{"formula": "SrZn2P2 (101)", "sg": "I4/mmm", "case": "11.2 Å film", "xc": "HISS", "ionisation energy [eV]": 5.33, "experimental value": "SrZn2P2 (P-3m1): ionisation energy 5 eV (powder, photoelectron yield spectroscopy)"}
{"formula": "SrBi2O6 (11-20)", "sg": "P-31m", "case": "8.4 Å film", "xc": "DFT-r2SCAN", "ionisation energy [eV]": 7.22}